Computed values

Fe$_2$Cu$_4$SiGeS$_8$ (space group Pm, monoclinic)
functional: BEEF-vdW
largest atomic spin magnetic moment: 3.242 μ_B

GaZnCa (space group P6$_3$/mmc, hexagonal)
functional: HSE06
mean atomic volume: 21.8 Å3/atom

GaAl3N4 (space group P-43m)
functional: WC
calculated minimum direct band gap: 3.357 eV
expt.: GaAl3N4 (alloy, P63mc): band gap 5.2 eV (film, doped, 295 K, photoluminescence)

PbZr$_3$Ba$_4$O$_{12}$ (space group Im$\bar{3}$m, cubic), +1.6% [111] uniaxial strain
functional: HSE06
calculated band gap E$_g$: 3.88 eV

NaAgS (space group F-43m)
functional: MGGAC
electron band mass: 0.19 m_0

SnCuAuZr (space group F$\bar{4}$3m, cubic)
functional: RPA@r2SCAN
formation enthalpy: -0.24 eV per atom

CaN2Cl2 (space group C2/m), +2.4% biaxial strain in the (001) plane
functional: MACE-MPA-0+D3(BJ) (machine-learned potential)
remark: without LO-TO splitting
highest phonon wavenumber at q = 0 (without LO–TO splitting): 2396 cm-1

InLaF$_6$ (space group Fm$\bar{3}$m, cubic), +1% isotropic strain within the (001) plane
functional: PET-MAD-S 1.6 (machine-learned potential)
remark: without LO-TO splitting
highest phonon wavenumber at q = 0 (without LO–TO splitting): 587 cm-1